Calculated properties

At the HSE06 level, a N3 Sr2 V1(001) slab (C2/c) (d_slab = 12.2 Å) shows a theoretical minimum vertical band gap of 2.817 eV. At the HSE06 level, a slab cut parallel to the (010) plane of Cd1 Ge1 N2 (around 14 Å in thickness, indices relative to the ordered structure's axes, outermost Cd exchanged for Mg) shows a theoretical minimum vertical band gap of 2.319 eV. At the WC level, the (010) surface of CdZn4S2Te3 (Cm) (8.3 Å film) shows a theoretical minimum vertical band gap of 2.071 eV. According to HSE12, an Al1 In4 N5(100) slab (I4̄m2) (d_slab = 3.4 Å) (remark: doubtful: the cells may differ in a second way, such as a distortion that only some of them made, so their differences needn't come from the stated change) has a theoretical minimum vertical band gap of 2.271 eV. At the PBEsol level, the (100) surface of YbVO4 (I41/amd) (3.5 Å film) (remark: 4f levels left out; 4f moments left out) shows a theoretical minimum vertical band gap of 3.419 eV. As measured, YbVO4 (I41/amd) has an optical gap of 3.79 eV (at an unstated temperature, by optical absorption, on a single crystal). According to HSE06, a Ba1 Ge1 Li2 O4(100) slab (I4̄2m) (d_slab = 13.4 Å) has a theoretical minimum vertical band gap of 4.534 eV. According to PBEsol, an Ag2 Ge1 Mg1 S4(100) slab (I4̄) (d_slab = 5.6 Å) has a theoretical minimum vertical band gap of 1.604 eV. At the MS-B86bl level, In2 O7 Ti2 (C2/m) shows a theoretical minimum vertical band gap of 3.635 eV. At the r²SCAN+rVV10+SOC level, 14H-PbI2 (P3m1) shows a theoretical minimum vertical band gap of 1.716 eV. In the lab, PbI2 (P-3m1) shows a band gap of 2.55 eV (a direct gap, at about 4 K, from the exciton series). According to HSE06+D3, a freestanding sheet of Pt2 S2 Se4 Sn1 (C2/m) (2-layer slab) has a theoretical minimum vertical band gap of 1.943 eV. According to SCAN+rVV10, the (100) surface of In2AlAs2Sb (I-4m2) (8.6 Å film) has a theoretical minimum vertical band gap of 0.870 eV. At the GW (G0W0 from r²SCAN) level, a K1 Sb1 Zn1(112̄0) slab (P6̄m2) (d_slab = 6.7 Å) shows a theoretical minimum vertical band gap of 2.289 eV.